Computed values

Crystal; Symmetry; Functional; Result; measured
GaB2NP2; P3m1; PET-OMAD-S (machine-learned potential); V/N 11.7 Å³ per atom; -
iridium monosilicide; P4/nmm; MS2; V/N 13.7 Å³ per atom; IrSi (Pnma): volume = 13.99 Å³/atom (diffraction)
K6B2AsP3; P1; r2SCAN; calculated lowest direct band-gap energy E_dir 2.165 eV; -
InAlPBi; Pmc21; PET-OMat-S (machine-learned potential); lowest q = 0 optical phonon frequency ν_opt (minus sign if imaginary) 26.03 cm-1; -